DFT results

Ga2Mg3Pd4 in P-3m1, No. 164 (ε_biax = +1.2% in the (0001) plane) was studied in r2SCAN meta-GGA, where its theoretical band gap equals 0.00 eV.
Within AM05, MgSiO3 post-perovskite in Cmcm (remark: doubtful) is found to have a hole mass (harmonic mean over directions) of 1.089 m_e.
Within HSE06 hybrid DFT, Ca3Ge10Sr3 in C2, No. 5 is found to have a theoretical band gap of 0.00 eV.
SiVZr in P-62m, No. 189 (in the unit cell of ZrTiSi) was studied in r2SCAN meta-GGA, where its density of states within about 0.2 eV of the Fermi level equals 0.880 states/eV per atom, its spin polarisation near the Fermi level equals -16.08 % and its largest spin moment on one atom equals 1.747 μB.
Within HSE06 hybrid DFT, Cl5ScSn in Immm, No. 71 is found to have a theoretical smallest direct gap of 3.876 eV.
Within r²SCAN+D3(BJ), C14H8ClNO2 in P2_12_12_1, No. 19 (pressure: 1.5 GPa) is found to have a volume of 9.4 Å³ per atom. Experiment gives C14H8ClNO2 (P212121) at ambient pressure a volume of 10.99 Å³/atom (294 K, diffraction).
Within HSE06 hybrid DFT, Ti in Im-3m, No. 229 is found to have a density of states within about 0.2 eV of the Fermi level of 1.774 states/eV per atom and a mean Fermi velocity of 3.672 10⁵ m/s.
MnNi3 in Pmmn, No. 59 was studied in r2SCAN meta-GGA, where its net moment equals 1.36 μB per atom. Measurements on MnNi3 (phase not stated) find a saturation moment per atom of 1.02 μB.
Within GGA-PBEsol, Pb3S2Sn3Te4 in Pm, No. 6 (-1% uniaxial strain parallel to [100]) is found to have a volume of 29.6 Å³ per atom.
CdMnTe2 in R3m, No. 160 was studied in GGA-PBEsol (remark: not the ground state), where its energy of formation equals -0.13 eV per atom.
Al8As4NSb3 in R3m, No. 160 was studied in GGA-PBEsol, where its volume equals 23.6 Å³ per atom.
Co2GeNi2Si in P4mm, No. 99 was studied in HSE06 hybrid DFT (remark: doubtful), where its volume equals 12.2 Å³ per atom.